| crystal | space group | expt. | functional | volume by a learned potential [Å³ per atom] | formation energy by a learned potential [eV per atom] | energy above rivals by a learned potential [meV per atom] |
|---|---|---|---|---|---|---|
| Ti12Os3As | Pm-3m | - | the learned potential PET-MAD, at its own relaxed structure and not DFT's | 15.69 | -0.380 | 120 |
| LiHF2 | Ibam | LiHF2 (R-3m): formation enthalpy -942.5 kJ/mol (298.15 K, National Bureau of Standards evaluation of thermochemical data) | the learned potential PET-MAD, at its own relaxed structure and not DFT's | 8.54 | -2.391 | 56 |